Pt4GeSi in C2/m | DFT (PBEsol) | a-axis length: 7.276 Å | length of lattice vector b: 3.938 Å | c-axis length: 7.276 Å
ordered W0.5Mo0.5Te2 in Pmn21 | PBE+D3(BJ) | a-axis length: 3.477 Å | length of lattice vector b: 6.293 Å | c-axis length: 13.31 Å | calculated density: 9.011 g/cm3 | average nearest-neighbor distance: 2.730 Å | average interlayer spacing: 6.656 Å
zinc-blende BP (110) surface, 9.6 Å film | DFT-LDA | calculated VBM–CBM gap: 0.4 eV; vs observed: bulk BP (F-43m): band gap = 2.1 eV
SrLi2GeS4 in I-42m, under +0.8% of biaxial strain in the (001) plane | TPSS | calculated largest gap near EF: 2.237 eV | calculated HOMO-LUMO energy gap ΔEHL: 2.237 eV; vs observed: unstrained SrLi2GeS4 (I-42m): band gap = 3.75 eV (powder, optical absorption edge)